DFT results

[MACE-MPA-0 (machine-learned potential)] BaSrZr2O6 [Imm2], at 20 GPa: cell volume per atom = 13.4 A^3/atom
[GGA-PBEsol] trigonal MgZnAsF [No. 156], at 2 GPa: cell volume per atom = 19.5 A^3/atom
[rev-vdW-DF2] tetragonal Mg2SnSiAs4 [No. 82]: cell volume per atom = 26.4 A^3/atom
[GGA-PBEsol] orthorhombic LiLaCdP2 [No. 47], at 5 GPa: cell volume per atom = 18.0 A^3/atom
[Stillinger-Weber (force field)] Zn2SSe [P-4m2]: cell volume per atom = 21.5 A^3/atom
[r²SCAN] tetragonal titanium(IV) oxide (TiO2) [No. 137]: cell volume per atom = 9.8 A^3/atom; vs experiment: TiO2 (P42/mnm): volume = 10.41 Å³/atom (diffraction)
[optB88-vdW] klockmannite cupric selenide, at 2.5 GPa: cell volume per atom = 20.4 A^3/atom; vs experiment: CuSe (P63/mmc) at ambient pressure: volume = 19.31 Å³/atom (diffraction)
[PET-OMat-S (machine-learned potential)] rhombohedral bismuth iron oxide, at 10 GPa: cell volume per atom = 11.9 A^3/atom; vs experiment: BiFeO3 (R3c) at ambient pressure: volume = 12.47 Å³/atom (295 K, diffraction)
[PET-OMAD-S (machine-learned potential)] titanium(III) nitride (TiN), -2% biaxial strain in the (001) plane: cell volume per atom = 9.0 A^3/atom; vs experiment: unstrained TiN (Fm-3m): volume = 9.49 Å³/atom (diffraction)
[Tersoff (force field)] Ge [Ia-3]: cell volume per atom = 21.0 A^3/atom; vs experiment: Ge (Fd-3m): volume = 22.64 Å³/atom (298 K, diffraction)
[GGA-PBE] trigonal GaAl2N3 [No. 164], +1.2% biaxial strain in the (0001) plane: cell volume per atom = 9.1 A^3/atom
[GGA-PBE] Li2HfWSe6 [R3]: cell volume per atom = 22.5 A^3/atom
[LDA] CdZnSSe [P3m1], +1% biaxial strain in the (0001) plane: cell volume per atom = 22.9 A^3/atom
[PET-OMat-S (machine-learned potential)] trigonal Hg2SSe [No. 156], -1% uniaxial strain along [0001]: cell volume per atom = 28.8 A^3/atom
[GGA-PBEsol] orthorhombic Sn3Ge3Si4 [No. 44], +0.75% biaxial strain in the (001) plane: cell volume per atom = 25.5 A^3/atom
[rigid-ion Morse (force field)] rhombohedral scandium orthoaluminate (ScAlO3) [No. 155], +0.5% uniaxial strain along [0001]: cell volume per atom = 10.1 A^3/atom; vs experiment: unstrained ScAlO3 (Pnma): volume = 9.30 Å³/atom (293 K, diffraction)